First-principles data

PET-MAD-S 1.6 (machine-learned potential) gives In2TeS in Fmmm a volume of 30.0 Å³/atom.

In the lab, NaOH (P21/m) shows a volume of 10.98 Å³/atom (diffraction). DFT-LDA gives α-NaOH a volume of 9.5 Å³/atom.

GW (G₀W₀@LDA) gives GaAlN$_{2}$ in P3m1 ((0001) in-plane biaxial strain of -0.8%) a calculated smallest direct gap of 4.191 eV.

MACE-MPA-0 (machine-learned potential) predicts that CdZnSn2O6 in R3 has a bulk modulus of 129 GPa.

r2SCAN meta-GGA predicts that fcc CrH$_{2}$ (remark: not the ground state; doubtful) has a longitudinal speed of sound in a polycrystal of 6.309 km/s, a transverse speed of sound in a polycrystal of 3.858 km/s and an elastic Debye temperature of 666.8 K.

In experiments on BaSrTi2O6 (alloy, Pm-3m), the smallest direct gap is 3.96 eV (film, optical transmittance). HSEsol predicts that BaSrTi2O6 in Fm-3m has a calculated smallest direct gap of 3.221 eV.

DFT (PBE) gives AgCu$_{2}$Sn in Pm (+3.6% [001] uniaxial strain) (remark: doubtful) an energy relative to the unstrained cell of 2.523 meV/atom.

PBEsol+D3(BJ) predicts that an ultrathin sheet of BN has a lowest optical phonon at the zone centre (negative if imaginary) of 799.2 cm⁻¹.